{"compound": "rhombohedral Sn₄GeSi₃", "space_group": "No. 160", "system": "substitutional Sb on the Si site (next to 3 Ge and 1 Si), +1% (0001) epitaxial strain, dopant fraction 1/12", "method": "GGA-PBEsol", "a [Å]": 4.266, "unit-cell parameter c [Å]": 42.16, "average bond length at the dopant site (4 nearest neighbors) [Å]": 2.712, "ΔV/V (per-atom volumes) [%]": 0.272}
{"compound": "Heusler InMnNi₂", "method": "LDA", "net magnetic moment μ [μB/atom]": 1.01, "experimental value": "saturation moment per atom 1.085 μB (low-temperature magnetization)"}